## TiVSe<sub>2</sub>Te<sub>2</sub>, 2D sheet, in-plane ε<sub>xx</sub> = ε<sub>yy</sub> = +2%
PBEsol results
net spin moment: 0.2 μB per atom

## Ba2NiWO6 in Fm-3m
r²SCAN results
net spin moment: 0.2 μB per atom

## CrFeBr<sub>4</sub> (chromium iron bromide), 2D sheet
PBEsol results
remark: not the ground state
net spin moment: 1.2 μB per atom

## VSe<sub>2</sub> (vanadium selenide) in P-3m1, #164
LDA results
remark: not the ground state; doubtful
net spin moment: 0.1 μB per atom

## intermetallic Co<sub>2</sub>Cu in P4/mmm, #123
LDA (VWN) results
net spin moment: 1.2 μB per atom

## CoAgAl in F-43m
LAK results
remark: not the ground state
net spin moment: 0.6 μB per atom

## CrTe<sub>2</sub> (chromium telluride), 2D sheet, uniaxially strained in-plane by +1%, normal to a shortest lattice vector
PBE results
net spin moment: 0.8 μB per atom

## HfTi2VO8 in P2
AM05 results
net spin moment: 0.1 μB per atom

## FeBC in P6<sub>3</sub>mc, #186
r²SCAN+rVV10 results
net spin moment: 1.0 μB per atom

## intermetallic Fe<sub>2</sub>PtPdNi<sub>4</sub> in Pmmm, #47, lattice fixed to that of Fe<sub>2</sub>CoPdNi<sub>4</sub>
PBEsol results
net spin moment: 1.1 μB per atom

## Zr<sub>2</sub>SnMoTe<sub>8</sub> (zirconium tin molybdenum telluride) in P2/m, #10
SCAN results
remark: not the ground state
net spin moment: 0.1 μB per atom

## LaTiO<sub>3</sub> (lanthanum titanium oxide) in P3m1, #156, lattice fixed to that of LaScO<sub>3</sub>
HSEsol results
net spin moment: 0.2 μB per atom
expt.: unstrained LaTiO3 (phase not stated): saturation moment per atom = 0.0014 μB (4.2 K, weak ferromagnet)

## intermetallic Fe<sub>7</sub>Ni in C2/m, #12, +1.6% uniaxial strain parallel to [100]
PBE results
net spin moment: 2.2 μB per atom

## VPtS<sub>4</sub> (vanadium platinum sulfide) in P2/m, #10
LDA results
net spin moment: 0.2 μB per atom

## LuFe<sub>2</sub>O<sub>4</sub> (lutetium iron oxide) in C2/m, #12, +1% equibiaxial strain in (001)
PW91 results
net spin moment: 0.0 μB per atom
expt.: unstrained LuFe2O4 (R-3m): net moment = 0.414 μB/atom (a saturated moment, from the magnetisation)

## intermetallic LaMn<sub>2</sub>Li<sub>3</sub> in P6/mmm, #191, -2.4% uniaxial strain parallel to [1-100]
PBEsol results
net spin moment: 0.0 μB per atom

## NdMn<sub>2</sub>Si<sub>2</sub> (neodymium manganese silicide) in I4/mmm, #139
PBEsol results
net spin moment: 1.3 μB per atom
expt.: saturation moment per atom = 1.03 μB (ThCr2Si2 type, powder, 4.2 K, at 20 kOe, Faraday method)

## ZrVSe4 in Pc, -0.8% biaxial strain in the (001) plane
PW91 results
net spin moment: 0.2 μB per atom

## intermetallic Ni<sub>4</sub>FeRu<sub>3</sub> in R-3m, #166, P = 2.5 GPa
RPBE results
net spin moment: 0.6 μB per atom

## Bi<sub>4</sub>MnGa<sub>7</sub>O<sub>18</sub> (bismuth manganese gallium oxide) in P2, #3
r²SCAN results
net spin moment: 0.1 μB per atom

## intermetallic Ru<sub>2</sub>CoPtAl<sub>4</sub> in Cmmm, #65
r²SCAN results
net spin moment: 0.1 μB per atom

## CdI2-type FeBr<sub>2</sub>, +2% uniaxial strain parallel to [11-20]
rev-vdW-DF2 results
net spin moment: 1.3 μB per atom
expt.: unstrained FeBr2 (P-3m1): saturation moment per atom = 1.416 μB (in a saturating field, 4.2 K, magnetization above the metamagnetic transition at 3.15 T)

## Tl<sub>2</sub>NiC<sub>2</sub>O<sub>6</sub> in R-3, #148
r²SCAN results
net spin moment: 0.2 μB per atom

## La<sub>2</sub>CoZrO<sub>6</sub> (lanthanum cobalt zirconium oxide) in P4/mmm, #123, lattice fixed to that of La<sub>2</sub>CoTiO<sub>6</sub>
PBEsol results
net spin moment: 0.0 μB per atom

## Hf<sub>2</sub>TiTaO<sub>8</sub> (hafnium titanium tantalum oxide) in P2, #3, lattice fixed to that of Hf<sub>2</sub>TiVO<sub>8</sub>
PBEsol results
net spin moment: 0.1 μB per atom

## CeNO4 in Cmcm
PBE results
net spin moment: 0.2 μB per atom

## GdAgS<sub>2</sub> (gadolinium silver sulfide) in R3m, #160, -1.2% equibiaxial strain in (0001)
PBE results
net spin moment: 1.8 μB per atom

## Co2PtNi in Cmmm, on the lattice of Co2PtPd
PBE results
net spin moment: 1.2 μB per atom

## BiFeO<sub>3</sub> (bismuth iron oxide) in R3m, #160
PBEsol results
net spin moment: 0.6 μB per atom
expt.: BiFeO3 (perovskite): saturation moment per atom = 0.01 μB (in a saturating field, 5 K, weak ferromagnetism of canted antiferromagnet, epitaxial film, SQUID magnetometry)

## MoFeGe (molybdenum iron germanide) in P-62m, #189
r²SCAN results
remark: not the ground state
net spin moment: 0.9 μB per atom

## intermetallic Fe<sub>4</sub>Co<sub>3</sub>Ni in P4/mmm, #123
PBE results
net spin moment: 2.1 μB per atom

## KFeF<sub>3</sub> (potassium iron fluoride) in Pm-3m, #221
PW91 results
remark: not the ground state
net spin moment: 0.0 μB per atom